Calculated properties

## ordered Ta1.5Nb0.5O5 [Amm2]
HSEsol results
theoretical widest gap near the Fermi level: 4.108 eV
theoretical gap between filled and empty levels: 4.108 eV

## wurtzite aluminium nitride [P6_3mc], neutral N self-interstitial (N_i), N-rich chemical potentials, 36 atoms per supercell, biaxial ε∥ = -0.5% in (0001)
WC results
remark: doubtful: it includes the strain energy of another functional's geometry
formation energy: 4.91 eV

## Li3Sb [Fm-3m], (110) surface, 4.6 Å film
PBE results
remark: doubtful: it includes the strain energy of another functional's geometry
surface energy: 0.51 J/m²

## TaNbAsP [Imm2]
PBEsol results
lattice constant a: 3.345 Å
lattice constant b: 3.405 Å
lattice constant c: 11.44 Å
density: 9.680 g/cm³
mean distance to the nearest neighbour: 2.538 Å
shortest distance between two atoms: 2.510 Å

## fluorite-type nickel disilicide
PBEsol results
volume: 13.0 Å³ per atom
measured: volume = 13.17 Å³/atom (diffraction)

## Ti (titanium) [Fm-3m], (001) face, thickness t = 14.2 Å
revPBE results
work function: 3.87 eV
measured: Ti (P63/mmc): work function = 4.3 eV (approximate value)

## TiBi2AlO6 [R-3]
PBEsol results
volume: 11.4 Å³ per atom

## Mg14AgSb [P-6m2], neutral Mg monovacancy (V_Mg) (next to 2 Ag and 10 Mg), 32-atom supercell
r2SCAN results
density of states within about 0.4 eV of the Fermi level: 0.373 states/eV per atom

## PbSnTe2 [P4/mmm], (110) face, thickness t = 9.6 Å
HSE06 results
theoretical band gap: 0.74 eV

## Ga3Al3P4Sb2 [Pmm2]
HSE06@PBE results
theoretical widest gap near the Fermi level: 1.352 eV
theoretical gap between filled and empty levels: 1.352 eV

## marcasite-type OsP2 [Pnnm], (010) surface, 5.9 Å film
PBEsol results
surface energy: 2.08 J/m²

## BaCo2As2 [I4/mmm], (101) face, thickness t = 3.7 Å
MACE-MPA-0 (machine-learned potential) results
surface energy: 0.99 J/m²